| Formula | Symmetry | System | Functional | Remark | Result | measured |
|---|---|---|---|---|---|---|
| MnBeZn<sub>2</sub>O<sub>4</sub> | #121 | on the lattice of MgBeZn2O4 | r²SCAN+rVV10 | - | largest spin moment on one atom 4.129 μB | - |
| VRuTaO<sub>6</sub> | #102 | - | r²SCAN+rVV10 | - | largest spin moment on one atom 0.839 μB | - |
| MnSnF<sub>6</sub> | #2 | on the lattice of CuSnF6 | HSE06 hybrid DFT | - | largest spin moment on one atom 4.433 μB | - |
| Cs<sub>2</sub>KCuF<sub>6</sub> double perovskite | - | - | HSE12 | - | largest spin moment on one atom 1.352 μB | - |
| NaCuAsO<sub>4</sub> | #82 | - | DFT (PBEsol) | - | largest spin moment on one atom 0.616 μB | - |
| CuSiO<sub>3</sub> (copper metasilicate) | #51 | -0.5% biaxial strain in the (001) plane | r²SCAN-L | not the ground state | largest spin moment on one atom 0.667 μB | - |
| NiC<sub>2</sub>N<sub>2</sub>S<sub>2</sub> | #12 | - | LDA+U | - | largest spin moment on one atom 1.554 μB | ordered moment 1.75 μB (for Ni, 1.5 K, neutron powder diffraction) |
| IrWO4 | I41md | - | TM | doubtful: a missing or small moment may come from starting with too little spin, or none | largest spin moment on one atom 0.000 μB | - |
| VH<sub>4</sub>O<sub>2</sub>Cl<sub>2</sub> | #12 | - | DFT-LDA | not the ground state | largest spin moment on one atom 3.040 μB | - |
| Li2CrOBr5 | Cm | - | vdW-DF-cx | - | largest spin moment on one atom 0.992 μB | - |
| BaCu<sub>3</sub>O<sub>4</sub> | #65 | - | r2SCAN meta-GGA | - | largest spin moment on one atom 0.567 μB | - |
| ZrVI<sub>6</sub> | #162 | at 4 GPa | r²SCAN+D3(BJ) | not the ground state | largest spin moment on one atom 2.579 μB | - |
| VSe (vanadium monoselenide) | #194 | -0.8% biaxial strain in the (0001) plane | HSE06 hybrid DFT | not the ground state | largest spin moment on one atom 2.732 μB; energy relative to the unstrained cell 1.198 meV/atom; mean in-plane stress, positive in tension -1.244 GPa | - |
| VSnO<sub>4</sub> | #65 | - | mBEEF | - | largest spin moment on one atom 1.096 μB | - |
| orthorhombic gadolinium scandate | - | +3% uniaxial strain along [100], other dimensions held | HSE06 hybrid DFT | - | largest spin moment on one atom 6.935 μB; energy relative to the unstrained cell 11.11 meV/atom; uniaxial stress, positive in tension 9.273 GPa | - |
| Eu<sub>2</sub>FeH<sub>6</sub> | #225 | +1% biaxial strain in the (001) plane | PBEsol+U | - | largest spin moment on one atom 6.839 μB; energy relative to the unstrained cell 0.889 meV/atom; mean in-plane stress, positive in tension 1.316 GPa | - |
| Gd3RbTl2S6 | C2/m | - | PBEsol+U+SOC | - | largest spin moment on one atom 6.828 μB; largest orbital moment on one atom, in size 0.007 μB | - |
| defect chalcopyrite manganese gallium selenide | - | -1.2% biaxial strain in the (001) plane | DFT (PBEsol) | - | largest spin moment on one atom 4.169 μB; energy relative to the unstrained cell 1.003 meV/atom; mean in-plane stress, positive in tension -0.570 GPa | unstrained MnGa2Se4 (I-4): ordered moment 4.8 μB (for Mn, neutron powder diffraction at 4.2 and 3 K) |
| stannite-type CuMn<sub>2</sub>InSe<sub>4</sub> | #121 | -2.25% biaxial strain in the (001) plane, other dimensions held | AM05 | - | largest spin moment on one atom 4.074 μB | - |
| Mg2EuAs2 | P-3m1 | -0.5% biaxial strain in the (0001) plane | PBEsol+D3(BJ)+U | - | largest spin moment on one atom 6.733 μB; energy relative to the unstrained cell 0.498 meV/atom; mean in-plane stress, positive in tension -0.650 GPa | - |
| Ba<sub>2</sub>HoSbO<sub>6</sub> | #225 | -1.5% biaxial strain in the (001) plane | HSE06 hybrid DFT | not the ground state | largest spin moment on one atom 3.940 μB | - |
| Na3MnH6 | R-3 | -2.4% equibiaxial strain in (11-20) | r²SCAN+rVV10 | - | largest spin moment on one atom 1.665 μB; energy relative to the unstrained cell 2.907 meV/atom; mean in-plane stress, positive in tension -1.877 GPa | - |
| CdMnCr<sub>4</sub>Se<sub>8</sub> | #216 | - | DFT (PBEsol) | - | largest spin moment on one atom 4.143 μB | - |
| CoSnCl5F | P1 | - | r²SCAN+rVV10 | - | largest spin moment on one atom 2.604 μB | - |
| MgMnTeO<sub>6</sub> | #149 | - | HSE06 hybrid DFT | not the ground state | largest spin moment on one atom 2.727 μB | - |
| Gd<sub>6</sub>TeO<sub>12</sub> | #148 | - | HISS | - | largest spin moment on one atom 6.912 μB | - |
| HfV<sub>2</sub>O<sub>4</sub> | #141 | - | r²SCAN+D3(BJ) | - | largest spin moment on one atom 2.127 μB | - |
| CsNaMoCl<sub>6</sub> | #149 | -1.2% biaxial strain in the (0001) plane | HSE06 hybrid DFT | - | largest spin moment on one atom 1.710 μB | - |
| Pb<sub>4</sub>ZnCuO<sub>6</sub> | #12 | - | HSE06 hybrid DFT | - | largest spin moment on one atom 0.628 μB | - |
| La2Mn2O3Se2 | I4/mmm | - | DFT (PBEsol) | - | largest spin moment on one atom 3.775 μB | ordered moment 4.5 μB (tetragonal layered, for Mn, neutron powder diffraction) |
| MoVS<sub>4</sub> | #187 | - | HISS | - | largest spin moment on one atom 1.132 μB | - |
| zircon-type gadolinium vanadate | - | - | SOGGA | - | largest spin moment on one atom 6.786 μB | - |